Task: estimate the PET-OMAD-S (machine-learned potential) result for Ca5SSe4 (Immm).
Answer: formation enthalpy -2.08 eV per atom

Q: What does rev-vdW-DF2 give for SbAsO4 (I41/a)?
A: The electron effective mass m* is 0.60 mₑ.

Task: estimate the r2SCAN result for Y3AuAg2 intermetallic (P-3m1).
Answer: basal-plane ρe-ph at 300 K 25.69 micro-ohm cm, ρc (phonon-limited, 300 K) 26.83 micro-ohm cm, electron-phonon coupling strength λ 0.425 and conduction-electron mean free path at 300 K 5.390 nm

Q: What does r2SCAN give for Mg7HgO8 (Cmmm)?
A: The D_calc is 5.144 g/cm³, the average nearest-neighbor distance is 2.092 angstrom, the cell parameter a is 6.124 angstrom, the unit-cell parameter b is 12.22 angstrom, the c lattice constant is 4.304 angstrom and the average nearest-neighbor distance at the 6-coordinate Hg site is 2.280 angstrom.

Q: What does PBEsol give for Ba2LaRuO6 (barium lanthanum ruthenium oxide) (P-1) (remark: not the ground state)?
A: The lowest optical-branch frequency at the BZ center (negative for an imaginary mode) is 53.09 cm⁻¹.

Task: estimate the LDA result for HfNiRhIn (F-43m) (on the lattice of HfRuRhIn).
Answer: net magnetic moment μ 0.00 Bohr magnetons per atom

Task: estimate the LDA result for Pt2ZrS4Te2 (P3m1).
Answer: mean density of states in a window of roughly ±0.2 eV centred on EF 0.244 states/eV per atom

Q: What does PBEsol give for AuSiAs (R3m) (remark: doubtful)?
A: The orientationally averaged electronic relative permittivity εr,∞ is 13.65 and the long-wavelength refractive index n∞ averaged over polarisation directions is 3.695.

Q: What does SCAN give for Pb2CdSnTe4 (lead cadmium tin telluride) (P2/m)?
A: The computed bandgap energy is 0.00 eV.

Task: estimate the r2SCAN result for MnCd3Se4 (P-42m) (remark: doubtful: two programs disagree under PBEsol).
Answer: volume 27.9 Å³/atom

Task: estimate the SCAN result for ZrIrCoAl (F-43m) (+1.2% biaxial strain in the (001) plane).
Answer: mean density of states in a window of roughly ±0.2 eV centred on EF 0.244 states/eV per atom, Fermi-surface average of vF 5.211 10⁵ m/s, spin polarisation of the electronic states near the Fermi level 99.77 % and maximum spin magnetic moment on a single atom 1.400 μ_B

Task: estimate the HSE06 result for Zr2Ti3Ir intermetallic (R-3m).
Answer: mean density of states in a window of roughly ±0.2 eV centred on EF 0.965 states/eV per atom

Task: estimate the r2SCAN result for HfAg5 intermetallic (P-62m).
Answer: D_calc 11.19 g/cm³, average nearest-neighbor distance 2.889 angstrom, cell parameter a 5.014 angstrom, c lattice constant 4.894 angstrom and average nearest-neighbor distance at the 12-coordinate Hf site 2.927 angstrom

Task: estimate the HSE06 result for Zn3Ge3P3SbAs2 (Cm).
Answer: formation enthalpy -0.19 eV per atom

Task: estimate the r²SCAN0 result for SrBePH (P3m1) (constrained to the CaBePH lattice).
Answer: computed direct band gap 4.067 eV

Task: estimate the PET-MAD-S 1.6 (machine-learned potential) result for L12 TaCo3 (Pm-3m) (+0.75% (001) biaxial strain) (remark: without LO-TO splitting).
Answer: highest phonon wavenumber at q = 0 (without LO–TO splitting) 257 cm⁻¹

Task: estimate the HSE06 result for Mg2Hg2S3Se (R3m) (on the lattice of Mg2Cd2S3Se).
Answer: computed direct band gap 1.137 eV

Q: What does r2SCAN give for Lu2Se3 (lutetium selenide) (C2/c)?
A: The volume is 26.9 Å³/atom.

Q: What does HSE06 give for L12 Pt3Co?
A: The net magnetic moment μ is 0.82 Bohr magnetons per atom.
When Pt3Co (Pm-3m) is measured, the saturation moment per atom is 0.7 μB.

Q: What does mBJ give for MgCdO2 (magnesium cadmium oxide) (I-42d)?
A: The electron effective mass m* is 0.40 mₑ.

Q: What does TASK give for Mo3WO12 (Cm) (at 4 GPa)?
A: The computed direct band gap is 1.753 eV.

Task: estimate the SCAN+rVV10 result for CsRbLiSb (cesium rubidium lithium antimonide) (P2_1/m).
Answer: electron effective mass m* 0.21 mₑ

Task: estimate the r²SCAN+D3(BJ) result for CuInSO (C2/m) (remark: doubtful).
Answer: orientationally averaged electronic relative permittivity εr,∞ 6.060 and long-wavelength refractive index n∞ averaged over polarisation directions 2.462

Q: What does PBEsol give for In4AlGaN6 (Pm) (+1% uniaxial strain along [100]) (remark: without LO-TO splitting)?
A: The highest phonon wavenumber at q = 0 (without LO–TO splitting) is 665 cm⁻¹.